Computed values

compound	space group	case	theory	remark	result	experiment
MgAlSbTe	R3m, #160	temperature: 300	Boltzmann equation in PET-MAD, on a structure that the potential relaxed and DFT didn't	-	mean lattice thermal conductivity at 300 K by the Boltzmann equation in a learned potential 18.63 W/(m K); lattice thermal conductivity in its best direction at 300 K by the Boltzmann equation in a learned potential 20.75 W/(m K); lattice thermal conductivity in its worst direction at 300 K by the Boltzmann equation in a learned potential 14.38 W/(m K); ratio of the best direction's lattice thermal conductivity to the worst's at 300 K by the Boltzmann equation in a learned potential 1.44; mean lattice thermal conductivity with one isotope of each element at 300 K by the Boltzmann equation in a learned potential 19.67 W/(m K); mean width of the phonons, as a share of their frequency, at 300 K by the Boltzmann equation in a learned potential 0.45 %	-
Pb4Cu2Se3S2	P-3m1	-	Meep, on r²SCAN with the gap of HSE06	-	wire-grid extinction ratio at 365 nm 48.5 dB; wire-grid transmittance at 365 nm 60 %	-
Ge4Se3S	R3m	-	r²SCAN+rVV10	-	shear modulus 27 GPa; Young's modulus 66 GPa	-
LiGaTiSiO<sub>6</sub>	Cm, #8	-	DFT (PBEsol)	-	density 4.44 g/cm³; energy above competing phases 119 meV/atom	-
Mg<sub>5</sub>ZnSb<sub>4</sub>	P3m1, #156	-	DFT (r2SCAN)	-	volume 25 Å³/atom	-
SrZnOTe	R3m, #160	-	rev-vdW-DF2	-	computed band gap 1.8 eV	-
SmNiB4	Pbam	(121) surface, no spin	DFT (r2SCAN)	-	work function 3.7 eV	-
TaNb2B2	P4/mbm	(210) surface	DFT (r2SCAN)	-	surface energy 3.5 J/m2	-
SnGeTe<sub>2</sub>	Fd-3m, #227	-	r²SCAN+rVV10	-	volume 29 Å³/atom	-
TlNpO<sub>4</sub>	P2<sub>1</sub>/c, #14	temperature: 300	Boltzmann equation in the hybrid HSE06	-	mean lattice thermal conductivity in HSE06 at 300 K 0.81 W/(m K); lattice thermal conductivity in its worst direction at 300 K by the Boltzmann equation in HSE06 0.32 W/(m K); ratio of the best direction's lattice thermal conductivity to the worst's at 300 K by the Boltzmann equation in HSE06 3.27; mean width of the phonons, as a share of their frequency, at 300 K by the Boltzmann equation in HSE06 6.59 %; share of the lattice thermal conductivity that is tunnelling between modes at 300 K by the Boltzmann equation in HSE06 29.60 %	-
Y3NTe3	P21/c	(011) surface	r²SCAN+rVV10	-	surface energy 0.8 J/m2	-
ZnSb2	P21/c	temperature: 600, bands: hse06, carriers: holes, doping: 19	strained cells' stresses (r²SCAN+rVV10)	-	longitudinal modulus, as AMSET was given it 79 GPa	-
Ca<sub>3</sub>Ga<sub>2</sub>Si<sub>3</sub>O<sub>12</sub> garnet	-	-	G0W0 with spin-orbit coupling	-	computed band gap 7.6 eV	-
CoNi3P8	R-3	(10-11) surface, no spin	DFT (r2SCAN)	-	surface energy 1.2 J/m2	-
Ba<sub>2</sub>SrC<sub>6</sub>F<sub>5</sub>	P-6m2, #187	-	DFT (r2SCAN)	-	energy above competing phases 37 meV/atom; states at Fermi level 0.12 per eV per atom	-
As<sub>2</sub>Te<sub>2</sub>Se	P2<sub>1</sub>/c, #14	-	r²SCAN+rVV10	-	volume 29 Å³/atom	-
InGaVO4	R3m	-	DFT (r2SCAN)	-	energy of formation -2.0 eV/atom	-
Ag<sub>2</sub>Zn<sub>2</sub>ThSiO<sub>4</sub>(AsO<sub>4</sub>)<sub>2</sub>	C2/c, #15	(0 1 0)-oriented surface	DFT (r2SCAN)	may be polar	surface energy 0.7 J/m2	-
KSbTe<sub>2</sub>	R-3m, #166	-	HSE06, on the structure from r²SCAN+rVV10, of the electrons alone, at long wavelengths	-	birefringence in HSE06 1.414; refractive index in HSE06 3.425	-
HgO	P3221	-	DFT (r2SCAN)	-	electronic permittivity by r2SCAN 5.52	-
In<sub>2</sub>Te<sub>3</sub>	P-3m1, #164	-	optB86b-vdW	-	volume 34 Å³/atom	In2Te3 (F-43m): volume 35.18 Å³/atom (diffraction)
Be<sub>5</sub>Si<sub>2</sub>N<sub>6</sub>	C2/c, #15	-	hybrid DFT (HSE06)	-	energy of formation -1.2 eV/atom	-
SnAs	C2/m, #12	-	DFT (r2SCAN)	-	volume 29 Å³/atom	-
Co2TaSn	Fm-3m	-	DFT (r2SCAN)	-	shear modulus 91 GPa; Young's modulus 238 GPa	-
CoGa2S4	I-4	-	HSE06 with independent particles	-	Abbe number on HSE06's bands 15.9; electronic permittivity by independent particles on HSE06's bands 5.24; absorption coefficient at 248 nm on HSE06's bands 39.66 per μm	-
LaS	P6<sub>3</sub>/mmc, #194	(10-10)-oriented surface	DFT (r2SCAN)	-	surface energy 0.8 J/m2	-
cubic Ru<sub>4</sub>CuLiO<sub>8</sub>	No. 216	-	DFT (r2SCAN)	-	bulk modulus 158 GPa	-
BeSiP<sub>2</sub>	Pna2<sub>1</sub>, #33	(0 1 0)-oriented surface	DFT (r2SCAN)	-	surface energy 1.1 J/m2	-
CsBeB<sub>3</sub>O<sub>6</sub>	Pna2<sub>1</sub>, #33	-	DFT (r2SCAN)	-	net moment 0.0 μB/atom	-
Cd2ZnSe2S	Cmc21	-	HSEsol	-	computed least direct gap 1.92 eV; computed band gap with spin-orbit coupling 1.84 eV; density 5.37 g/cm³; energy above competing phases 22 meV/atom	-
Na6CaLaTe2	P4/nmm	(112) surface	DFT (r2SCAN)	-	surface energy 0.3 J/m2	-
AgPd<sub>2</sub>Al<sub>5</sub>O<sub>10</sub>H<sub>2</sub>	R-3m, #166	-	DFT (r2SCAN)	-	density 5.46 g/cm³; energy above competing phases 23 meV/atom; cohesive energy 5.42 eV/atom; states at Fermi level 0.04 per eV per atom	-